First-principles data

## Si4C3Ge (I-42m)
r2SCAN meta-GGA results
volume per atom: 12.5 Å³ per atom

## tribromoborane (BBr₃) (P6₃/m)
r2SCAN+D3(BJ) results
volume per atom: 30.6 Å³ per atom
measured: volume 30.65 Å³/atom (diffraction)

## CaC2-type barium peroxide
MACE-MPA-0 (machine-learned potential) results
volume per atom: 17.4 Å³ per atom
measured: volume 16.33 Å³/atom (diffraction)

## La2TiTe (R-3m)
PET-OMat-S (machine-learned potential) results
remark: not the ground state
volume per atom: 32.6 Å³ per atom

## ordered Sr₂Zn₀.₅Cd₀.₅As₂ (Cm)
PET-OMat-S (machine-learned potential) results
volume per atom: 28.7 Å³ per atom

## Al2Ir (Pmmm)
DFT (PBEsol) results
volume per atom: 14.1 Å³ per atom

## Sc₃Te₂Se (P3̄m1), -1.5% uniaxial strain along [0001]
HSE06 hybrid DFT results
volume per atom: 23.3 Å³ per atom

## PdSrH₆ (R3̄m), -2.25% uniaxial strain along [0001]
r2SCAN meta-GGA results
volume per atom: 10.2 Å³ per atom

## NbSi (Pnma)
r2SCAN meta-GGA results
volume per atom: 15.4 Å³ per atom

## 1T-platinum ditelluride
HSE06+D3(BJ) results
volume per atom: 23.1 Å³ per atom
measured: volume 24.43 Å³/atom (diffraction)

## Al₂Ru₂La (I4/mmm)
r2SCAN meta-GGA results
volume per atom: 19.1 Å³ per atom

## NaTlAg2Te2 (P-3m1)
DFT (PBEsol) results
volume per atom: 27.0 Å³ per atom

## ordered Cd₀.₅Mg₀.₅S₀.₅Se₀.₅ (P3m1)
DFT (PBEsol) results
volume per atom: 25.4 Å³ per atom

## ordered Cd₀.₆Zn₀.₄Se₀.₂S₀.₂Te₀.₆ (Cm)
DFT (PBEsol) results
volume per atom: 28.2 Å³ per atom

## SnZnCu₂S₂TeSe (Cm)
MACE-MPA-0 (machine-learned potential) results
volume per atom: 23.4 Å³ per atom

## Al₆Si₅ (R3̄c), -1.6% biaxial strain in the (0001) plane
WC results
volume per atom: 18.7 Å³ per atom

## Na2Li2Cd2Se3S (C2)
r2SCAN+D3(BJ) results
volume per atom: 22.8 Å³ per atom

## Cd₃YLa₂ (P3̄m1)
DFT (PBEsol) results
volume per atom: 27.6 Å³ per atom

## AgLaCa₂F₈ (I4/mmm)
r2SCAN+D4 results
volume per atom: 14.5 Å³ per atom

## KAg2Cu3P2 (R-3m)
r2SCAN meta-GGA results
volume per atom: 18.9 Å³ per atom

## half-Heusler PtTiGe, +1.5% uniaxial strain along [110]
mBEEF results
volume per atom: 17.3 Å³ per atom

## ZnScRbBr₆ (P312)
HSE06 hybrid DFT results
volume per atom: 35.3 Å³ per atom

## tungsten semicarbide (W₂C) (I4/mcm)
DFT (PBEsol) results
volume per atom: 11.8 Å³ per atom

## CdLiCsO₂ (P3m1)
DFT (PBEsol) results
volume per atom: 16.5 Å³ per atom